Calculated properties

* ZnSO4·7H2O in P2_12_12_1: HSEsol atomic volume 9 Å³ per atom
* FeMo2O8Rb in P-3m1: HSE06+D3 (remark: D3 may have made this false) atomic volume 17 Å³ per atom
* B3Ba6S12Sb in P2_1/c: PBE0 atomic volume 26 Å³ per atom; vs experimental value: volume 25.59 Å³/atom (293 K, diffraction)
* TlBiS2 in R-3m: HSEsol atomic volume 26 Å³ per atom; vs experimental value: volume 26.59 Å³/atom (295 K, diffraction)